DFT results

CsScO2 (P4/nmm), on the lattice of RbScO2
functional: HSE06
calculated bandgap energy: 4.87 eV

LaIrGa₅ (P4/mmm, No. 123), lattice parameters set to LaCoGa₅ values
functional: HSE06
calculated bandgap energy: 0.00 eV

Ba₂Sb₂O₅ (P2₁/c, No. 14)
functional: DSH
calculated bandgap energy: 3.62 eV

stannite Cu2CdGeSe4 (I-42m), -1.2% biaxial strain in the (001) plane
functional: GW (G₀W₀@r²SCAN)
calculated bandgap energy: 0.35 eV
experimental value: unstrained Cu2CdGeSe4 (stannite, I-42m): band gap 1.29 eV (300 K, indirect)

ScTi₂B₄ (Immm, No. 71)
functional: r2SCAN
calculated bandgap energy: 0.00 eV

BaAgN₂ (P4/mmm, No. 123), lattice parameters set to BaAgO₂ values
functional: HSE12s+SOC
calculated bandgap energy: 0.00 eV

CaMnBr₄Cl₂ (C2, No. 5)
functional: HSE06
calculated bandgap energy: 1.05 eV

LiAgAl₂S₄ (I4̄, No. 82)
functional: HSEsol
calculated bandgap energy: 3.90 eV

InVSe₂ (P6̄m2, No. 187), [0001]–[11̄00] shear strain: +1.5%
functional: PBEsol+DMFT
calculated bandgap energy: 0.00 eV

Sr₂YAgSe₄ (P2/m, No. 10)
functional: LDA
calculated bandgap energy: 0.33 eV

SnPbS₂ (Pm, No. 6)
functional: r²SCAN+rVV10
remark: doubtful: the cells may differ in a second way, such as a distortion that only some of them made, so their differences needn't come from the stated change
calculated bandgap energy: 0.75 eV
experimental value: SnPbS2 (Pnma): optical gap 1.05 eV

LaSeF (lanthanum fluoride selenide) (R3̄m, No. 166)
functional: LC-ωPBE
calculated bandgap energy: 7.94 eV
experimental value: LaSeF (P4/nmm): band gap 2.2 eV

CsLiHgTe₂ (Cmme, No. 67)
functional: HISS+SOC
calculated bandgap energy: 2.59 eV

Ti₄PAsBiSb (P2/m, No. 10)
functional: SOGGA
calculated bandgap energy: 0.00 eV

LiCaAs (P6̄m2, No. 187)
functional: PBEsol
calculated bandgap energy: 0.22 eV

ZrPd₂Ag (I4/mmm, No. 139)
functional: HISS
calculated bandgap energy: 0.00 eV

MgZrRu₄ (F4̄3m, No. 216), biaxial ε∥ = +2%, (001) plane
functional: r2SCAN
calculated bandgap energy: 0.00 eV

AlBAs2 (P-4m2), +1.5% biaxial strain in the (001) plane, other dimensions held
functional: r2SCAN
calculated bandgap energy: 0.85 eV

Na₂LiInBr₂Cl₄ (P1, No. 1), +0.8% [100] uniaxial strain
functional: r2SCAN
calculated bandgap energy: 3.92 eV

RbLi₂BiBr₃Cl₃ (P1, No. 1), biaxial ε∥ = +0.5%, (100) plane
functional: HSE06
calculated bandgap energy: 4.50 eV

ZrNi₂Si₂ (I4/mmm, No. 139), biaxial ε∥ = -1.2%, (001) plane
functional: LDA
calculated bandgap energy: 0.00 eV

OsSi₂ (osmium disilicide) (Fm3̄m, No. 225), lattice parameters set to FeSi₂ values
functional: LDA
calculated bandgap energy: 0.00 eV
experimental value: unstrained OsSi2 (Cmce): band gap 1.4 eV (approximate, from intrinsic conduction, high-temperature resistivity)

Ba2AuAs (R-3m)
functional: HSE06
calculated bandgap energy: 1.20 eV

IrPt2Al2 (P-3m1), at 20 GPa
functional: WC
calculated bandgap energy: 0.00 eV